First-principles data

[LDA] Li2PbNAs (P4/mmm, #123), (001) plane strained biaxially by +1%: DOS within ~0.2 eV of EF = 0.515 states/eV per atom, E_strain = 1.519 meV atom⁻¹, mean biaxial stress (tension positive) = 1.572 GPa
[SCAN] zinc silicon diarsenide (R3m, #160): DOS within ~0.2 eV of EF = 0.122 states/eV per atom
[LDA (VWN)] MnFe3 (P2/m, #10), [001]–[010] shear strain: +3.38%: DOS within ~0.2 eV of EF = 1.183 states/eV per atom, ⟨vF⟩ = 2.563 10⁵ m/s, spin polarisation of the electronic states near the Fermi level = 36.84 %, largest on-site spin moment = 2.063 μB
[GGA-PBE] CaPb2 (P63/mmc), -3% biaxial strain in the (0001) plane, other dimensions held: DOS within ~0.2 eV of EF = 0.480 states/eV per atom
[GGA-PBE] ZrSeTe, 2D sheet, at the lattice parameters of TiSeTe: DOS within ~0.2 eV of EF = 0.383 states/eV per atom
[LDA] tellurium (C2/m, #12): DOS within ~0.2 eV of EF = 0.518 states/eV per atom, modulus of rigidity (Hill average) = 10.66 GPa, isotropic Young's modulus in the Voigt–Reuss–Hill (VRH) scheme = 30.21 GPa, Poisson's ratio (Hill) = 0.417, polycrystalline longitudinal sound velocity = 3.334 km s⁻¹, vt (polycrystal) = 1.257 km s⁻¹ [experimental value: Te (A8, P3121): shear modulus = 16.7 GPa; Te (P3121): Young's modulus = 41 GPa, longitudinal speed of sound = 2610 m/s; Te (P3221): transverse speed of sound = 1.41 km/s (polycrystal, 98% dense, ultrasonic pulse-echo); Te (hexagonal, P3121): Poisson's ratio = 0.33]
[WC] TiCoCuAl (P4mm), +1.6% biaxial strain in the (001) plane: DOS within ~0.2 eV of EF = 0.757 states/eV per atom, ⟨vF⟩ = 2.878 10⁵ m/s
[WC] CoPdCu (P-3m1, #164), (0001) plane strained biaxially by +0.75%: DOS within ~0.2 eV of EF = 0.942 states/eV per atom, spin polarisation of the electronic states near the Fermi level = -64.27 %, largest on-site spin moment = 1.750 μB
[GGA-PBEsol] AuAg (R-3m, #166): DOS within ~0.2 eV of EF = 0.287 states/eV per atom, ⟨vF⟩ = 13.12 10⁵ m/s
[GGA-PBE] CuAsSe2 (P-4m2, #115): DOS within ~0.2 eV of EF = 0.361 states/eV per atom, ⟨vF⟩ = 3.947 10⁵ m/s
[GGA-PBE] A7 elemental antimony, (0001) plane strained biaxially by +1% (remark: doubtful): DOS within ~0.2 eV of EF = 0.057 states/eV per atom
[GGA-PBEsol] Hf5C2N3 (I4/mmm), -2.4% uniaxial strain along [001]: DOS within ~0.2 eV of EF = 0.229 states/eV per atom, E_strain = 13.54 meV atom⁻¹, σ_uniaxial (tensile > 0) = -15.90 GPa
[LDA] TiCrN2 (P4/mmm), -2.4% biaxial strain in the (110) plane: DOS within ~0.2 eV of EF = 0.584 states/eV per atom, ⟨vF⟩ = 3.908 10⁵ m/s, spin polarisation of the electronic states near the Fermi level = 31.01 %, largest on-site spin moment = 1.846 μB, E_strain = 25.83 meV atom⁻¹, mean biaxial stress (tension positive) = -20.50 GPa
[PBE+D3(BJ)] LiGaGe (P63mc, #186), (0001) plane strained biaxially by -1% (remark: doubtful): DOS within ~0.2 eV of EF = 0.067 states/eV per atom
[RPBE] ScTiC2 (R-3m, #166): DOS within ~0.2 eV of EF = 0.435 states/eV per atom, ⟨vF⟩ = 5.654 10⁵ m/s
[GGA-PBE] Sr2ZrRuO6 (I4/m, #87), +0.5% strain applied along the [100] axis: DOS within ~0.2 eV of EF = 0.273 states/eV per atom, spin polarisation of the electronic states near the Fermi level = -99.09 %, largest on-site spin moment = 1.094 μB, E_strain = 0.174 meV atom⁻¹, σ_uniaxial (tensile > 0) = 0.894 GPa
[LDA] RuNiSi4 (R-3m), at 2 GPa: DOS within ~0.2 eV of EF = 0.342 states/eV per atom
[r²SCAN] ordered Si2.5Ge1.5C (I-4m2, #119): DOS within ~0.2 eV of EF = 0.062 states/eV per atom
[GGA-PBEsol] Ta2NbW2C5 (R-3m, #166), under 10 GPa pressure: DOS within ~0.2 eV of EF = 0.312 states/eV per atom
[GGA-PBEsol] tantalum(IV) selenide, 2D sheet, +1.5% uniaxial strain along the shortest lattice vector: DOS within ~0.2 eV of EF = 0.785 states/eV per atom, E_strain = 1.981 meV atom⁻¹, uniaxial membrane stress (negative in compression) = 1.300 N/m
[LDA] W5Co (Cmmm): DOS within ~0.2 eV of EF = 0.968 states/eV per atom, spin polarisation of the electronic states near the Fermi level = -17.80 %, largest on-site spin moment = 1.032 μB
[GGA-PBEsol] ordered W0.25Mo0.75C (Imm2, #44), [001]–[010] shear strain: +1.5%: DOS within ~0.2 eV of EF = 0.195 states/eV per atom, E_strain = 2.047 meV atom⁻¹, shear component of the stress tensor = 4.287 GPa
[PBE+D3(BJ)] copper thiogallate (P4/mmm, #123), -2.4% strain applied along the [001] axis: DOS within ~0.2 eV of EF = 0.361 states/eV per atom, ⟨vF⟩ = 7.036 10⁵ m/s, E_strain = 6.053 meV atom⁻¹, σ_uniaxial (tensile > 0) = -5.553 GPa
[GGA-PBEsol] hcp Ru (P63/mmc): DOS within ~0.2 eV of EF = 0.785 states/eV per atom, ⟨vF⟩ = 6.644 10⁵ m/s